Ag2PbS3 (space group P21/c); hybrid DFT (HSE06); calculated minimum direct band gap 0.43 eV
O₁₂Sc₆W (space group #148); hybrid DFT (HSE06); calculated minimum direct band gap 4.83 eV
CdGa₄Sb₄Se (space group #44); r²SCAN+rVV10; calculated minimum direct band gap 0.47 eV
rhombohedral LiNbO₃ (space group #161); hybrid DFT (HSE06); calculated minimum direct band gap 5.10 eV; calculated E_g (with SOC) 4.98 eV; vs observed: smallest direct gap 3.8 eV (single crystal, optical absorption), optical gap 3.95 eV (taking the gap as indirect, at an unstated temperature, by optical absorption, on a near-stoichiometric single crystal)
BiO₅RbSr₂ (space group #71); hybrid DFT (HSE06); calculated minimum direct band gap 2.95 eV
Gd2W4O15 (space group P21/c); r²SCAN+U+rVV10; calculated minimum direct band gap 4.49 eV
Bi₁₂O₂₀Os (space group #197); hybrid DFT (HSE06); calculated minimum direct band gap 1.44 eV
Ga₅O₁₂Sc₃ (space group #6); hybrid DFT (HSE06); calculated minimum direct band gap 4.87 eV
inverse spinel O₄SnZn₂ (space group #74); hybrid DFT (HSE06); calculated minimum direct band gap 2.86 eV; calculated E_g (with SOC) 2.86 eV; density 6.39 g/cc; decomposition energy (negative if stable) 19 meV/atom; vs observed: O4SnZn2 (spinel, Fd-3m): density 6.393 g/cm³ (X-ray density)
CuAl2PSe2 (space group I-4m2); hybrid DFT (HSE06); calculated minimum direct band gap 2.08 eV; density 3.96 g/cc; decomposition energy (negative if stable) 11 meV/atom
CaAl2O4 (space group P21); hybrid DFT (HSE06); calculated minimum direct band gap 6.17 eV
B₂MgO₆Ra₂ (space group #166); hybrid DFT (HSE06); calculated minimum direct band gap 6.07 eV
Bi₄GeTe₇ (space group #164); hybrid DFT (HSE06); calculated minimum direct band gap 0.79 eV; vs observed: band gap 0.21 eV (electrical resistivity)
CdInNO (space group #29); hybrid DFT (HSE06); calculated minimum direct band gap 0.70 eV; density 6.72 g/cc; decomposition energy (negative if stable) 208 meV/atom
zincospiroffite (O₈Te₃Zn₂); hybrid DFT (HSE06); calculated minimum direct band gap 4.83 eV; density 5.41 g/cc; decomposition energy (negative if stable) -11 meV/atom
Li3Ba2NbN4 (space group C2/c); r²SCANh; calculated minimum direct band gap 3.57 eV; calculated E_g (with SOC) 3.45 eV; density 4.81 g/cc; decomposition energy (negative if stable) 3 meV/atom